Within r2SCAN+rVV10, Cu₃Ga₂Sb₃ (P3, #143) is found to have a mass per unit volume of 6.62 g/cm3, a signed distance to the hull of all other phases (positive above) of 23 meV per atom, an atomization energy per atom of 3.44 eV atom⁻¹ and a D(EF) of 0.18 per eV per atom. ThZr₃Ir₄ (Pmm2, #25) was studied in DFT-r2SCAN, where its mass per unit volume equals 13.40 g/cm3, its atomization energy per atom equals 7.35 eV atom⁻¹ and its D(EF) equals 0.692 per eV per atom. NaCaNi2Ti8N12 (C2/m) was studied in DFT-r2SCAN, where its mass per unit volume equals 4.93 g/cm3, its signed distance to the hull of all other phases (positive above) equals 80 meV per atom, its atomization energy per atom equals 5.87 eV atom⁻¹ and its D(EF) equals 0.19 per eV per atom. Within DFT-r2SCAN, the (201) surface of CrGe (P213) is found to have a surface energy of 1.1 J m⁻². Within DFT-r2SCAN, Ta27Os18C26 (P3) is found to have a theoretical energy gap of 0.0 eV. Co₃TiS₅ (P2₁/c, #14) (treated as non-magnetic) was studied in r2SCAN+rVV10, where its mass per unit volume equals 4.96 g/cm3, its atomization energy per atom equals 4.71 eV atom⁻¹ and its D(EF) equals 0.519 per eV per atom. La4CuTi2O11 (P4/mmm) was studied in DFT-HSE06, where its maximum on-site magnetic moment equals 0.64 μ_B, its magnetic polarization J equals 0.00 T and its ferromagnetic stabilization energy relative to the lowest competing magnetic order equals -203 meV per magnetic atom. Within DFT-r2SCAN, BeAl₂O₄ (Fd-3m, #227) is found to have a volume per atom of 8 Å^3/atom. Experiment gives BeAl2O4 (Pnma) a volume of 8.16 Å³/atom (diffraction). Cs₈AuIn₈Ga₃ (R-3c, #167) was studied in r2SCAN+rVV10, where its shear modulus G equals 8 GPa and its modulus of elasticity equals 21 GPa. Within r2SCAN+U, the (010) surface of SrMn3O4 (Cc) is found to have a surface energy of 0.9 J m⁻². Within r2SCAN+U+rVV10, YBiCoO6 (P312) is found to have a ΔEf of -1.8 eV atom⁻¹. The (11-20) surface of As2Te3 (R3c) was studied in r2SCAN+D4, where its surface energy equals 0.4 J m⁻². Cu₂VO₃ (P2₁, #4) was studied in r2SCAN+U (remark: the magnetic order is undecided), where its maximum on-site magnetic moment equals 1.41 μ_B, its magnetic polarization J equals 0.17 T and its ferromagnetic stabilization energy relative to the lowest competing magnetic order equals -29 meV per magnetic atom. Within r2SCAN+DMFT at 600 K, ScVN₂ (Fd-3m, #227) (double counting: following, bands: r2scan, kelvin: 600) is found to have a magnetic-ion character at the poorer band edge in DMFT, set to 0 if gapless or if a wide band determines the gap of 0.00 %. Within r2SCAN+rVV10, CoZn₂In (Pmmn, #59) is found to have a magnetic moment per atom of 0.0 μ_B/atom. Within r2SCAN+rVV10, LiAlO₂ (I-42d, #122) is found to have a mass per unit volume of 2.74 g/cm3, a signed distance to the hull of all other phases (positive above) of 48 meV per atom and an atomization energy per atom of 5.73 eV atom⁻¹. Experiment gives LiAlO2 (phase not stated) a density of 2.55 g/cm³. Within DFT-r2SCAN, KFeO2 (Pbca) is found to have a mass per unit volume of 3.41 g/cm3, a signed distance to the hull of all other phases (positive above) of -73 meV per atom and an atomization energy per atom of 4.61 eV atom⁻¹. ZnVO₃ (C2/c, #15) was studied in spin-polarised G0W0 from HSE06, where its separation between the conduction band edge and the lowest unoccupied d level in G₀W₀ starting from HSE06 equals 0.00 eV. Within DFT-HSE06, Tl₆Si₂O₇ (P-3, #147) is found to have a theoretical energy gap of 2.2 eV. Within DFT-r2SCAN, Fe3CoAl4 (I4/mmm) is found to have a bulk modulus of 146 GPa. Within DFT-r2SCAN, LuYMgSnO₆ (P2₁, #4) is found to have an optical dielectric constant calculated with r2SCAN of 3.92. Nb₃S₄ (Pnnm, #58) was studied in r2SCAN+rVV10, where its ΔEf equals -1.3 eV atom⁻¹. VPd₅S (P4/mmm, #123) was studied in DFT-r2SCAN, where its ΔEf equals -0.3 eV atom⁻¹. BiPa₂S₆ (C2/m, #12) was studied in r2SCAN+rVV10 (remark: the magnetic order is undecided), where its magnetic moment per atom equals 0.1 μ_B/atom. Within DFT-r2SCAN, Ba₃MgMn₆Cu₂As₆Te₂ (P3m1, #156) is found to have a volume per atom of 24 Å^3/atom. Within DFT-r2SCAN, the (010) surface of Nb2V4InSn (Pmmn) is found to have an E_vac − EF of 4.0 eV. Within DFT-r2SCAN, PrCo₂As₂ (I4/mmm, #139) is found to have a ΔEf of -0.7 eV atom⁻¹. Within DFT-r2SCAN, the (2-1-11) facet of Cu₃ScTi₃O₉ (P3, #143) is found to have a surface energy of 1.0 J m⁻². Within DFT-r2SCAN, Mg3ZrO5 (Pca21) is found to have a magnetic moment per atom of 0.0 μ_B/atom. Within DFT-r2SCAN, Na2Mn2GaTe5 (C2) is found to have a volume per atom of 32 Å^3/atom. Within r2SCAN+rVV10, Zn₂Sc₂S₅ (Cc, #9) is found to have a mass per unit volume of 3.42 g/cm3, a signed distance to the hull of all other phases (positive above) of 37 meV per atom and an atomization energy per atom of 4.65 eV atom⁻¹. TaOs (P42/n) was studied in a learned potential, on a structure that the potential relaxed and DFT didn't, where its V_MLIP (MLIP-relaxed geometry, not DFT-relaxed) equals 16.60 Å^3/atom, its ΔEf with both energy and relaxation from an ML potential instead of DFT equals -0.157 eV atom⁻¹ and its ML-potential decomposition energy (negative if stable, structure relaxed by the potential and not by DFT) equals 190 meV per atom.